Calculated properties

titanium dioxide-II, ε_biax = -0.5% in the (001) plane
functional: DFT (r2SCAN)
lowest zone-center optical phonon frequency (negative if imaginary): 150.5 cm⁻¹
average high-frequency dielectric constant: 6.709
directionally averaged long-wavelength refractive index: 2.590
experiment: unstrained TiO2 (phase not stated): refractive index = 2.5 (white pigment); unstrained TiO2 (rutile, P42/mnm): electronic permittivity = 7.37 (weighted mean over directions)

ZrSHCl [#160], +2.4% [1-100] uniaxial strain
functional: HSE06+D3(BJ)
calculated band-gap energy: 2.9 eV

Al4N3P [#215], external pressure of 4 GPa
functional: hybrid DFT (HSE06)
calculated band-gap energy: 0.6 eV

ScPdCuSn [#216]
functional: optB86b-vdW
mean atomic volume: 17 A^3/atom

CaMgS2 [#123]
functional: DFT (PBEsol)
formation energy: -1.8 eV/atom

KLaS2 (potassium lanthanum sulfide) [#166], +3% [1-100] uniaxial strain
functional: DFT (PBEsol)
lowest zone-center optical phonon frequency (negative if imaginary): 90.71 cm⁻¹
average high-frequency dielectric constant: 4.843
directionally averaged long-wavelength refractive index: 2.201

InB4P5 [#160]
functional: r²SCAN+SOC
formation energy: -0.2 eV/atom

TiMnRhSn [F-43m]
functional: optB88-vdW
mean atomic volume: 15 A^3/atom

Cu2HgSnSTe2Se [Cm]
functional: DFT (PBEsol)
N(E) within ~0.2 eV of EF: 0.108 states/eV per atom
GH: 19.95 GPa
E_VRH: 53.70 GPa
Poisson's ratio (Voigt–Reuss–Hill average): 0.346
longitudinal wave velocity of the polycrystalline aggregate: 3.599 km s⁻¹
polycrystalline shear wave velocity: 1.748 km s⁻¹

rock-salt zirconium monoxide
functional: DFT (PBEsol)
mean atomic volume: 12 A^3/atom
experiment: volume = 12.33 Å³/atom (diffraction)

anti-NiAs-type niobium nitride, external pressure of 5 GPa
functional: DFT (r2SCAN)
lattice parameter a: 2.955 Å
unit-cell edge length c: 5.553 Å
density: 8.454 g/cm³
avg. NN distance rNN: 2.200 Å
smallest first-neighbour distance of nitrogen: 2.200 Å
longest N bond length in the first coordination shell: 2.200 Å
experiment: NbN (B1 (NaCl), Fm-3m) at ambient pressure: density = 8.43 g/cm³; NbN (δ', anti-NiAs type, P63/mmc) at ambient pressure: a = 2.968, c = 5.535 Å (nominal formula, NbNx)

SrH2PbO2BrCl [#8], +1% [100] uniaxial strain
functional: DFT (PBEsol)
εs: 14

CdSe (cadmium selenide) [#136]
functional: DFT (PBEsol)
GH: 7.67 GPa
E_VRH: 21.82 GPa
elastic stiffness c11: 48.51 GPa
elastic stiffness c12: 45.70 GPa
elastic stiffness c13: 41.68 GPa
experiment: CdSe (P63mc): shear modulus = 15.3 GPa, Young's modulus = 42 GPa

YInSTe [#160]
functional: DFT (PBEsol)
electron effective mass: 0.63 m0

KAuS [Cmcm]
functional: DFT (PBEsol)
formation energy: -0.7 eV/atom

CuGa3Sb2Te2 [#115]
functional: DFT (r2SCAN)
remark: doubtful
lattice thermal conductivity parallel to c (300 K): 13.50 W/m-K